Computed values

| formula | symmetry | functional | result | measured |
|---|---|---|---|---|
| barium calcium hafnium oxide (BaCaHf$_{2}$O$_{6}$) | P4/mmm | PBE | mass density 7.341 g/cc; average distance from each atom to its closest neighbor 2.230 angstrom; lattice constant a 4.147 angstrom; cell length c 8.292 angstrom; average Ca-site bond length (12 nearest neighbors) 2.893 angstrom | - |
| lithium vanadium bismuth oxide (Li$_{2}$VBiO$_{6}$) | R3 | PBEsol | mass density 5.570 g/cc; average distance from each atom to its closest neighbor 1.918 angstrom; lattice constant a 5.207 angstrom; cell length c 14.09 angstrom; average V-site bond length (6 nearest neighbors) 1.906 angstrom | - |
| Cr2AlC MAX phase | P63/mmc | PBE | mass density 5.350 g/cc; average distance from each atom to its closest neighbor 2.136 angstrom; lattice constant a 2.842 angstrom; cell length c 12.69 angstrom; average Cr-site bond length (3 nearest neighbors) 1.959 angstrom | density 5.1 g/cm³, a = 2.86, c = 12.8 Å |
| tantalum vanadium molybdenum selenide (TaVMo$_{2}$Se$_{8}$) | P$\bar{6}$m2 | PBE+D3(BJ) | mass density 7.292 g/cc; average distance from each atom to its closest neighbor 2.533 angstrom; lattice constant a 3.322 angstrom; cell length c 25.16 angstrom; average V-site bond length (6 nearest neighbors) 2.487 angstrom | - |
| tantalum ruthenium nitride (TaRuN$_{2}$) | P3m1 | PBE | mass density 10.20 g/cc; average distance from each atom to its closest neighbor 1.985 angstrom; lattice constant a 3.263 angstrom; cell length c 5.474 angstrom; average Ru-site bond length (4 nearest neighbors) 1.977 angstrom | - |
| α-AlF3 | R-3c | PBE | mass density 3.004 g/cc; average distance from each atom to its closest neighbor 1.823 angstrom; lattice constant a 5.049 angstrom; cell length c 12.61 angstrom; average Al-site bond length (6 nearest neighbors) 1.823 angstrom | density 3.07 g/cm³ (288 to 298 K), a = 4.925, c = 12.448 Å (diffraction) |
| scandium aluminum oxide (ScAlO$_{3}$) | R3c | PBEsol | mass density 4.091 g/cc; average distance from each atom to its closest neighbor 1.912 angstrom; lattice constant a 5.064 angstrom; cell length c 13.15 angstrom; average Sc-site bond length (6 nearest neighbors) 2.121 angstrom | ScAlO3 (perovskite, Pnma): density 4.28 g/cm³ |
| Zn$_{5}$In$_{3}$ intermetallic | P3m1 | PBEsol | mass density 7.382 g/cc; average distance from each atom to its closest neighbor 2.788 angstrom; lattice constant a 3.106 angstrom; cell length c 18.07 angstrom; average Zn-site bond length (12 nearest neighbors) 2.930 angstrom | - |
| barium tin hafnium oxide (BaSnHf$_{2}$O$_{6}$) | Pmm2 | PBEsol | mass density 8.327 g/cc; average distance from each atom to its closest neighbor 2.151 angstrom; lattice constant a 4.127 angstrom; lattice parameter b 8.252 angstrom; cell length c 4.152 angstrom; average Sn-site bond length (4 nearest neighbors) 2.392 angstrom | - |
| GaAlP2 | R3m | PBEsol | mass density 3.245 g/cc; average distance from each atom to its closest neighbor 2.361 angstrom; lattice constant a 3.858 angstrom; cell length c 18.90 angstrom; average P-site bond length (4 nearest neighbors) 2.362 angstrom | - |
| hexagonal NiSe | P63/mmc | PBE | mass density 7.383 g/cc; average distance from each atom to its closest neighbor 2.504 angstrom; lattice constant a 3.701 angstrom; cell length c 5.220 angstrom; average Ni-site bond length (6 nearest neighbors) 2.504 angstrom | density 7.2 g/cm³ (hexagonal, 298 K), a = 3.667, c = 5.341 Å (NiAs type) |
| spinel N$_{4}$Zr$_{3}$ | - | PBE | mass density 5.699 g/cc; average distance from each atom to its closest neighbor 2.140 angstrom; lattice constant a 9.160 angstrom; average distance from the Zr site to the atoms in its nearest-neighbour shell 2.192 angstrom | N4Zr3 (phase not stated): density 5.9 g/cm³ |